DFT results

With r²SCAN, we obtain for a spinel AlV2O4(101) slab in Fd-3m a WF of 2.8 eV.

With r²SCAN, we obtain for a tetragonal Sr2IrO4(100) slab in I4/mmm a WF of 3.8 eV.

Calculations on a rock-salt InP(110) slab in Fm-3m with r²SCAN yield a WF of 4.6 eV. In the lab, InP (F-43m) shows a work function of 4.65 eV ((110) face).

With r²SCAN+rVV10, we obtain for an orthorhombic KPtSb2(110) slab in Cmcm a WF of 3.0 eV.

Calculations on the (221) surface of LiPdAl2 in Fm-3m with r²SCAN yield a WF of 3.8 eV.

Calculations on a hexagonal LaAl2(11-22) slab in P6/mmm with r²SCAN yield a WF of 3.3 eV.

With r²SCAN, we obtain for a Heusler Ni2MnSn(110) slab in Fm-3m a WF of 4.5 eV.

With r²SCAN, we obtain for the (021) surface of ZrTi2S in Cmcm a WF of 3.7 eV.

Calculations on an orthorhombic DyNiSi2(110) slab in Cmcm (no spin) with r²SCAN yield a WF of 3.3 eV.

Calculations on a cubic BaPdSi(100) slab in P2_13 with r²SCAN yield a WF of 2.9 eV.

Calculations on a monoclinic Ac7Rh5(101) slab in C2/m with r²SCAN yield a WF of 2.5 eV.

Calculations on a cubic HfNb2Mo(310) slab in Fm-3m with r²SCAN yield a WF of 3.6 eV.

Calculations on a triclinic Pd13B2(010) slab in P-1 with r²SCAN yield a WF of 4.7 eV.

With r²SCAN, we obtain for a tetragonal Ir3Ge(103) slab in I4/mcm a WF of 5.0 eV.

With r²SCAN, we obtain for a rhombohedral Ni6ZnGa8(11-20) slab in R-3 (no spin) a WF of 4.5 eV.

Calculations on a CrB-type HfAl(001) slab with GGA-PBEsol yield a WF of 4.0 eV.

Calculations on a tetragonal Y5Si4(102) slab in P4_12_12 with r²SCAN yield a WF of 3.5 eV.

With r²SCAN, we obtain for a trigonal TiIrZn(0001) slab in P-3m1 a WF of 4.6 eV.

Calculations on the (10-10) surface of DyPt4In4 in P63/mmc with r²SCAN yield a WF of 3.9 eV.

With r²SCAN, we obtain for a tetragonal YCo2Si2(103) slab in I4/mmm (no spin) a WF of 4.1 eV.

With r²SCAN, we obtain for a hexagonal TmPt3Ga2(10-12) slab in P6_3/mmc a WF of 3.8 eV.

Calculations on a tetragonal Co14Pd(101) slab in P4_2/mnm with r²SCAN yield a WF of 4.4 eV.

With r²SCAN, we obtain for a tetragonal Ti4N5(100) slab in I4/m a WF of 4.3 eV.

Calculations on an orthorhombic La5Ni2Al3(111) slab in Cmcm (no spin) with r²SCAN yield a WF of 2.9 eV.

Calculations on an orthorhombic Y2Ir2Cu(011) slab in Immm with r²SCAN yield a WF of 3.9 eV.

With r²SCAN, we obtain for an orthorhombic MnRhGe(201) slab in Pnma a WF of 4.4 eV.

Calculations on a hexagonal Zr5RuSb3(0001) slab in P6_3/mcm with r²SCAN yield a WF of 3.4 eV.

With r²SCAN, we obtain for a hexagonal Zr5Ir3(11-20) slab in P6_122 a WF of 3.3 eV.

Calculations on an orthorhombic CaNi4O6(011) slab in Cmcm with r²SCAN yield a WF of 5.4 eV.

With GGA-PBEsol, we obtain for the (010) surface of Sc5Pd2Ga5 in Immm a WF of 3.9 eV.

Calculations on a monoclinic BaAu2Sb2(100) slab in P2_1/m with r²SCAN+rVV10 yield a WF of 4.0 eV.

With r²SCAN, we obtain for a hexagonal BaSi2(11-20) slab in P6/mmm a WF of 2.9 eV.